Compound  Symmetry  Case  Functional  Remark  Result  observed
BiSb3Te6  R3m  temperature: 600, bands: hse06, doping: 19  Boltzmann transport with scattering in proportion to the density of states (r²SCAN's bands fitted to HSE06's, with spin-orbit coupling)  -  Seebeck coefficient with 10¹⁹ electrons per cm³ at 600 K, with scattering in proportion to the density of states 10 μV/K; Seebeck coefficient with 10¹⁹ holes per cm³ at 600 K, with scattering in proportion to the density of states 77 μV/K  -
La3ZnSn2  Pnma  -  r²SCAN+rVV10  the magnetic order is undecided  net moment 0.18 μB/atom  -
LuTa3O9(102) slab  P2_1/m  -  r²SCAN+rVV10  -  surface energy 1.30 J/m2  -
HoAu3Al7  R-3c  -  r²SCAN+rVV10  -  volume 17.6 Å³/atom  volume = 17.58 Å³/atom (diffraction)
Y2Ge2O7 (yttrium digermanate)  P4_12_12  -  evGW0 from r²SCAN  -  least direct gap by evGW0 6.95 eV  -
KNi2In9  P6/mmm  -  r2SCAN meta-GGA  -  density 6.88 g/cm³; energy above competing phases 11 meV/atom; cohesive energy 2.84 eV/atom; states at Fermi level 0.30 per eV per atom  -
Zn3Ta2O8  C2/c  -  r²SCAN0  -  volume 12.1 Å³/atom  volume = 12.26 Å³/atom (diffraction)
Ba3SeO6  C2/m  -  r2SCAN meta-GGA  -  energy of formation -2.23 eV/atom  -
Th3In2C  P4132  -  r2SCAN meta-GGA  -  volume 24.9 Å³/atom  -
AgHg2AlTe4  I-42m  -  r²SCAN+rVV10  -  lattice thermal conductivity along a at 300 K by the Boltzmann equation in r2SCAN 0.59 W/(m K); lattice thermal conductivity along b at 300 K by the Boltzmann equation in r2SCAN 0.59 W/(m K); lattice thermal conductivity along c at 300 K by the Boltzmann equation in r2SCAN 0.44 W/(m K); free path beyond which half of the heat is carried at 300 K by the Boltzmann equation in r2SCAN 14.2 nm; mean lattice thermal conductivity with one isotope of each element at 300 K by the Boltzmann equation in r2SCAN 0.54 W/(m K); share of the heat-carrying phonons' scattering that is by four-phonon collisions at 300 K by the Boltzmann equation in r2SCAN 41.4 %  -
Si2BP(101) slab  I-42d  -  r2SCAN meta-GGA  -  surface energy 1.81 J/m2  -
Ca3Ga2Sn2SiO12  I4_1/acd  -  HSE06 hybrid DFT  -  theoretical band gap 4.87 eV  -
Li2Ni3F8  P4332  -  r2SCAN meta-GGA  -  bulk modulus 56 GPa  -
Zr2Mo2C3  C2/m  -  r2SCAN meta-GGA  -  phonon-limited resistivity at 300 K along the best direction in r2SCAN, with any correction for spin-orbit coupling 25.97 μΩ cm  -
ScTi2Ga4  I4/mmm  -  r2SCAN meta-GGA  -  net moment 0.00 μB/atom  -
spinel cadmium iron oxide  -  -  PBE0  -  largest atomic moment 4.06 μB; magnetisation 0.00 T; lead of parallel spins over the best other order -10 meV per magnetic atom  -
ScHf2N2  Immm  -  the Boltzmann equation for a metal (r²SCAN, scaled by Ziman's formula, with PBEsol's spin-orbit correction)  -  phonon-limited resistivity at 77 K by Ziman's formula in r2SCAN, with any correction for spin-orbit coupling 4.06 μΩ cm  -
Pd3Ag4  Immm  -  r2SCAN meta-GGA  -  phonon-limited resistivity at 300 K along the best direction in r2SCAN, with any correction for spin-orbit coupling 2.02 μΩ cm  -
CaNiCrO(PO4)2  Pnma  -  r²SCAN+U  -  bulk modulus 98 GPa  -
RbLaW2O8 (rubidium lanthanum tungstate)  C2/m  -  an independent-particle absorption spectrum (r²SCAN, shifted to HSE06's gap)  -  theoretical height of the onset of absorption above the band gap 0.06 eV; birefringence at 589 nm 0.025; refractive index at 589 nm 2.05  -
Th2N2S  P-3m1  -  AMSET without the carriers' screening of phonons (r²SCAN's bands fitted to HSE06's, with spin-orbit coupling)  -  share of polar phonons in the pure crystal's scattering of electrons at 600 K 99 %; ratio of the best axis's peak power factor with electrons at 600 K by AMSET to the worst axis's at that doping 1.4; peak power factor with electrons at 600 K by AMSET along the best axis 6.8 μW/(cm K²); conductivity with 10¹⁹ electrons per cm³ at 600 K by AMSET 20 S/cm; mobility with 10¹⁹ electrons per cm³ at 600 K by AMSET 13 cm²/(V s)  -
UNbC2(10-14) slab  R-3m  -  r2SCAN meta-GGA  -  work function 2.85 eV  -
MgBeSn2P4  I-4  -  HSE06 hybrid DFT  -  complexity factor of the electrons in HSE06 2.2; electron mass in HSE06, in the lightest direction 0.24 mₑ; electron mass in HSE06, in the heaviest direction 0.51 mₑ; least vertical distance from the electrons' band to the next, near its edge, in HSE06 0.04 eV; assured complexity factor of the electrons in HSE06 1.4; assured density-of-states mass of the electrons in HSE06 0.46 mₑ  -
Cr3BO6  Pnma  -  HSE06 hybrid DFT  -  theoretical least direct gap 4.26 eV  -
Ca3PdZn2  Pnma  -  r²SCAN, with independent particles  -  film's extinction coefficient k at 248 nm 1.32; film's refractive index n at 248 nm 1.23  -
elpasolite Cs2NaInF6  -  -  r2SCAN meta-GGA  -  volume 17.5 Å³/atom  volume = 17.65 Å³/atom (diffraction)
MgZnS2  P-4m2  -  r2SCAN meta-GGA  -  lattice thermal conductivity in its best direction at 300 K by the Boltzmann equation in r2SCAN 18.92 W/(m K)  -
Sr3UN4  Fmm2  -  r2SCAN meta-GGA  -  lattice thermal conductivity along a at 300 K by the Boltzmann equation in r2SCAN 4.93 W/(m K); lattice thermal conductivity along b at 300 K by the Boltzmann equation in r2SCAN 6.51 W/(m K); lattice thermal conductivity along c at 300 K by the Boltzmann equation in r2SCAN 4.07 W/(m K); free path beyond which half of the heat is carried at 300 K by the Boltzmann equation in r2SCAN 45.5 nm; mean lattice thermal conductivity with one isotope of each element at 300 K by the Boltzmann equation in r2SCAN 5.18 W/(m K); share of the heat-carrying phonons' scattering that is by four-phonon collisions at 300 K by the Boltzmann equation in r2SCAN 13.6 %  -
Y6Ga2Al  Immm  -  r2SCAN meta-GGA  -  width of the hyperbolic range of photon energy 0.00 eV; chroma C* 4; lightness L* 76.7; redness a* 1; yellowness b* 4; least plasma energy over polarisations 1.02 eV  -
Ni34Ti3O40  I4/mmm  -  Boltzmann equation in r²SCAN+U  -  mean width of the phonons, as a share of their frequency, at 300 K by the Boltzmann equation in r2SCAN+U 1.86 %  -
Ni2SiO4 (dinickel orthosilicate)  Fd-3m  -  Boltzmann equation in the hybrid HSE06  without scattering by spins  ratio of the best direction's lattice thermal conductivity to the worst's at 300 K by the Boltzmann equation in HSE06 1.00; lattice thermal conductivity in its worst direction at 300 K by the Boltzmann equation in HSE06 26.12 W/(m K); mean lattice thermal conductivity in HSE06 at 300 K 26.12 W/(m K)  -
RuIr3O8  Immm  -  r2SCAN meta-GGA  -  bulk modulus 289 GPa  -